When CaSnSeO6 (P312) is calculated with LDA, the incompressibility is 120 GPa.

When TaNO (I4<sub>1</sub>md, tetragonal) ((001) in-plane biaxial strain of +1.5%, no out-of-plane cell relaxation) is calculated with r²SCAN (remark: doubtful: two programs disagree under PBEsol), the n<sub>e</sub> − n<sub>o</sub> is -0.054.

We ran MACE-MPA-0 (machine-learned potential) on ZnMo<sub>2</sub>Ti<sub>3</sub> (Cmmm, orthorhombic) and found that its lowest q = 0 optical phonon frequency ν<sub>opt</sub> (minus sign if imaginary) is 121.9 cm-1.

When ZnCuHf<sub>4</sub>N<sub>2</sub> (P-6m2, hexagonal) (in the Hf<sub>4</sub>AuZnN<sub>2</sub> lattice) is calculated with r²SCAN, the mean distance to the closest neighbouring atom is 2.411 angstrom and the mean Cu-site bond distance (CN = 12) is 3.033 angstrom.

When CsK3Au2Sb2 (Pm) is calculated with HSE06, the calculated VBM–CBM gap is 1.24 eV.

We ran PET-OMat-S (machine-learned potential) on nickel monosilicide (Pmmn, orthorhombic) (applied [001]–[010] shear of +3.38%) (remark: without LO-TO splitting) and found that its maximum zone-center phonon frequency (no LO-TO splitting) is 413 cm-1. As measured, NiSi (Pnma) has a highest zone-centre phonon of 398 cm⁻¹ (film, Raman scattering at room temperature).

When Cr3Si-type SnMo<sub>3</sub> is calculated with HISS, the atomic volume is 16.1 A^3/atom.

We ran PBEsol on Ni<sub>5</sub>Ta (F-43m, cubic) (-2.4% [111] uniaxial strain) and found that its near-Fermi-level density of states (DOS, window half-width ≈ 0.2 eV) is 0.730 states/eV per atom, its strain-induced change in total energy is 7.024 meV atom⁻¹ and its σ<sub>uniaxial</sub> (tensile > 0) is -8.297 GPa.

When AlScF<sub>6</sub> (R-3, rhombohedral) is calculated with OFR2 (remark: doubtful), the hole effective mass m<sub>h</sub>* harmonically averaged over directions is 9.292 mₑ.

We ran r2SCAN+rVV10 on W<sub>2</sub>ZrS<sub>5</sub>Se (Cm, monoclinic) ((001) in-plane biaxial strain of +2.25%, no out-of-plane cell relaxation) and found that its strain-induced change in total energy is 8.059 meV atom⁻¹ and its average in-plane stress (σ<sub>xx</sub> + σ<sub>yy</sub>)/2 (tensile > 0) is 2.651 GPa.

When Be<sub>3</sub>Hg<sub>2</sub>S<sub>3</sub>Te<sub>2</sub> (R3m, rhombohedral) is calculated with MACE-MPA-0 (machine-learned potential), the ΔH<sub>f</sub> is -0.34 eV per atom.

When Ti<sub>2</sub>HfPb<sub>3</sub>O<sub>9</sub> (P4mm, tetragonal) is calculated with PBEsol, the incompressibility is 112 GPa.

We ran PET-OMAD-S (machine-learned potential) on Al<sub>2</sub>MoNb<sub>3</sub>C<sub>2</sub> (P3m1, trigonal) and found that its atomic volume is 14.0 A^3/atom.

When TbFCl<sub>2</sub> (C2/c, monoclinic) is calculated with HSE06, the magnetic moment per atom is 1.50 Bohr magnetons per atom.

We ran PBEsol on LiGeP (P3m1) (remark: without LO-TO splitting) and found that its maximum zone-center phonon frequency (no LO-TO splitting) is 364 cm-1.

When ScIn3N4 (P-43m) is calculated with HISS, the atomic volume is 14.9 A^3/atom.

When V<sub>5</sub>ZrO<sub>3</sub> (P31m, trigonal) is calculated with PBEsol (remark: doubtful: the cell is unstable against strain in DFT), the elastic tensor component C<sub>11</sub> is 242.7 GPa, the elastic tensor component C<sub>12</sub> is 224.5 GPa, the elastic tensor component C<sub>13</sub> is 182.5 GPa, the elastic tensor component C<sub>33</sub> is 372.4 GPa and the elastic tensor component C<sub>44</sub> is -311.7 GPa.

When CoAl<sub>2</sub> (P4/mmm, tetragonal) is calculated with PET-OMat-S (machine-learned potential), the elastic Debye temperature θ<sub>D</sub> is 577.1 K.

When AuPdPtHf (I-4m2, tetragonal) is calculated with HSE06, the near-Fermi-level density of states (DOS, window half-width ≈ 0.2 eV) is 0.241 states/eV per atom, the Fermi velocity averaged over the Fermi surface is 7.946 10⁵ m/s, the polycrystalline shear modulus in the Voigt-Reuss-Hill approximation is 85.02 GPa, the Young's modulus (Voigt–Reuss–Hill average) is 223.6 GPa, the elastic tensor component C<sub>11</sub> is 269.2 GPa and the elastic tensor component C<sub>12</sub> is 168.7 GPa.

When Cs<sub>2</sub>SbOF<sub>5</sub> (I4mm, tetragonal) is calculated with r²SCAN, the lowest q = 0 optical phonon frequency ν<sub>opt</sub> (minus sign if imaginary) is 44.28 cm-1, the average high-frequency dielectric constant is 2.116, the long-wavelength index of refraction (isotropic average) is 1.455 and the n<sub>e</sub> − n<sub>o</sub> is 0.012.

When Co<sub>6</sub>Lu<sub>2</sub>YCa<sub>3</sub> (Cmmm, orthorhombic) is calculated with r²SCAN, the atomic volume is 18.1 A^3/atom.

We ran DD-RSH-CAM on HfAg<sub>2</sub>LiNaS<sub>4</sub> (P-42m, tetragonal) and found that its calculated VBM–CBM gap is 3.75 eV.

When thortveitite (scandium disilicate) (C2/m, monoclinic) ((100)-plane biaxial strain: +3%) is calculated with PET-OMat-S (machine-learned potential), the atomic volume is 12.2 A^3/atom. In experiments on unstrained Sc2Si2O7 (C2/m), the volume is 11.47 Å³/atom (diffraction).

When NbZrSi<sub>2</sub> (P2<sub>1</sub>/m, monoclinic) is calculated with MS-PBEl, the near-Fermi-level density of states (DOS, window half-width ≈ 0.2 eV) is 0.455 states/eV per atom.